- common salt: PBE+D3 volume 22.9 A^3/atom; vs measured: volume = 22.43 Å³/atom (diffraction)
- clinopyroxene magnesium metagermanate, +3.6% axial strain in the [001] direction: PET-MAD-S 1.6 (machine-learned potential) volume 11.1 A^3/atom; vs measured: unstrained MgGeO3 (C2/c): volume = 10.88 Å³/atom (293 K, diffraction)